## ilmenite-type calcium stannate
AM05 results
computed E_gap: 2.83 eV
measured: band gap 4.4 eV (powder, optical absorption)

## ordered Mg0.5Zn0.5SnAs2 (Aem2)
GGA-PBEsol results
computed E_gap: 0.00 eV

## PdTl6 (P4/mmm), at the lattice parameters of PdIn6
HSE results
computed E_gap: 0.00 eV

## BaLi2Ga (R-3m)
GGA-PBEsol results
computed E_gap: 0.00 eV

## C28H16N2 (C2/c), +1.2% shear deformation between [010] and [001]
DD-r2SCANH results
remark: doubtful: the k-mesh, or the interpolation on it, may be too coarse
computed E_gap: 2.73 eV

## Bi4Hf5 (I4/m), (001)-plane biaxial strain: +0.8%
HSE results
computed E_gap: 0.00 eV

## N2WZn (P63mc), under 10 GPa pressure
GGA-PBEsol results
computed E_gap: 0.00 eV

## Sc3Y2Ga2N7 (R3m)
HSE results
computed E_gap: 1.40 eV